DFT results

manganese fluorosilicate (R3̄), (011̄2) surface by r²SCAN+U -> valence band maximum below the vacuum level 8.36 eV
GdFeO3-type bismuth manganite by PBEsol+DMFT at 600 K, paramagnetic -> instantaneous local moment (DFT+DMFT) 4.01 μ_B, long-lived local magnetic moment (DMFT) 3.89 μ_B, DMFT spectral gap in the paramagnetic state 0.0 eV [lab value: BiMnO3 (monoclinic distorted perovskite, C2/c): band gap = 0.9 eV (powder, soft X-ray emission and absorption)]
Zn3WN4 (Pmn21) by r²SCANh -> net magnetization 0.00 Bohr magnetons per atom
In3 S2 Se2 (C2/m) by r²SCAN -> V/N 25.1 Å³/atom
Ca1 O6 Sn1 Ti2 (Pmc2₁) by G₀W₀@r²SCAN, before the exciton -> computed fundamental gap from G0W0 without electron–hole interaction 3.12 eV
Mn1 Rh3 (Pm3̄m) by r²SCAN -> net magnetization 0.00 Bohr magnetons per atom
stannite-type CuZn₂GaSe₄, (101) surface by r²SCAN -> surface energy γ 0.52 J m⁻²
orthorhombic strontium zirconate (Pnma) by r²SCAN -> shear modulus G 89.7 GPa, Young's modulus of elasticity 227 GPa [lab value: Young's modulus = 170 GPa (perovskite)]